crystal & space group & system & method & result & experiment \\
\hline
Al3As2Sb & P63mc & - & HSE12s & calculated band-gap energy 1.4 eV & - \\
ordered HfS$_{1.6}$Se$_{0.4}$ & P3m1 & - & HSE06+D3(BJ) & calculated largest E$_g$ near the Fermi energy 1.205 eV; calculated energy gap between occupied and unoccupied states 1.205 eV & HfS1.6Se0.4 (alloy, P-3m1): band gap 1.73 eV (300 K, optical absorption edge) \\
In$_2$PdSn$_4$Sr$_2$ & I4/mmm & - & DFT (PBEsol) & minimum optical phonon frequency ω$_{min}$ at the Γ point (imaginary modes negative) 40.62 cm^-1 & - \\
Pt$_3$S$_4$SeTe & R3 & - & rVV10 & ΔH$_f$ -0.4 eV/atom & - \\
CdMgSe$_3$Zn & P3m1 & (11$\bar{2}$0)-oriented surface, 10.4-Å-thick slab & HSE06 hybrid DFT & calculated smallest direct gap 2.703 eV & - \\
B20 GeRu & P2$_1$3 & - & r2SCAN meta-GGA & unit cell dimension a 4.856 Å & a = 4.846 Å (FeSi type, x-ray diffraction) \\
kappa-Mo$_4$O$_3$Zr$_9$ & - & - & r2SCAN meta-GGA & DOS near E$_F$ (about ±0.4 eV) 0.640 states/eV per atom & - \\
ordered In$_{0.5}$GaAl$_{0.5}$O$_3$ & C2/c & (110)-oriented surface, 13.0-Å-thick slab & HSE06 hybrid DFT & calculated smallest direct gap 3.740 eV & - \\
SeTh & - & (110) film, ≈10-Å-thick layer & v2-sregTM & DOS near E$_F$ (about ±0.2 eV) 1.255 states/eV per atom & - \\
ordered Sn$_{0.5}$Si$_{0.5}$O$_2$ & Pc & - & SevenNet-0 (machine-learned potential) & θ$_D$ from the mean sound velocity 281.0 K & - \\
Ti4BTe2 & I4/m & neutral Ti-on-Te antisite, 28-atom cell & r2SCAN meta-GGA & average outward relaxation of the first-neighbor shell around the defect -0.066 Å; max. displacement of host atoms 0.391 Å & - \\
Sn3Ge3Se5Te & P1 & neutral Sn-on-Ge antisite (next to 6 Se), 36-atom cell & HSE06 hybrid DFT & calculated largest E$_g$ near the Fermi energy 0.420 eV; calculated energy gap between occupied and unoccupied states 0.420 eV & - \\